[r2SCAN] polar orthorhombic HfO2, vacancy-mediated O self-diffusion, charge state +2 (remark: not checked against measurements): migration barrier (one hop, over the second shortest distance, 2.54 Å) = 0.48 eV
[RPA+ on HSE06's orbitals] rock-salt MgO, migration of the Zn interstitial, charge state 0 (remark: this method missed its lab check): migration barrier (in all three dimensions) = 0.87 eV
[HSE06] Bi10O12(SeO4)3 (C2), interstitial H: transition level above valence band (+1/-1) = 1.95 eV, transition level below conduction band (+1/-1) = 1.96 eV
[r2SCAN+rVV10 with HSE06 band edges] BiInS3 (Pnma), N-on-S substitution, Wyckoff 4c, x = 0.31, y = 0.25, z = 0.71: emission width at 300 K (electron capture at charge 0) = 0.43 eV
[HSE06] GeS (P4/nmm), (101) surface, ending in Ge over S, from the bulk band edges: electron affinity = 3.45 eV [measured: GeS (Pnma): electron affinity 4.11 eV (photoemission ionisation energy minus band gap)]
[r2SCAN] Ti3SiN (Cmcm), (010) surface plane, Si-terminated, with 2 Ti beneath: outer atoms move out from slab middle (Si) = -0.10 Å
[PBE0] rutile SnO2, Ta-Sb pair (Ta_Sn–Sb_Sn): binding energy (positive if they attract) (Sb_Sn(+1) + Ta_Sn(+1) → Sb_Sn–Ta_Sn(+2)) = -0.32 eV
[HSE06] K2PdSe2 (Immm), (011) surface plane, K-terminated, with Se beneath, from the bulk band edges: ionization potential = 4.00 eV